Simulation summary

When Rb2SiO3 (Cmcm) is calculated with HSE, the cell volume per atom is 18.6 Å^3/atom. As measured, Rb2SiO3 (P21/c) has a volume of 19.01 Å³/atom (diffraction).
When TiGeSi (Cmcm) is calculated with r²SCAN, the cell volume per atom is 15.1 Å^3/atom.
When CaMgSbBr (P63mc) is calculated with r²SCAN+rVV10, the cell volume per atom is 30.9 Å^3/atom.
When WRe2Fe2CoP3 (Pnma) is calculated with r²SCAN, the cell volume per atom is 11.7 Å^3/atom.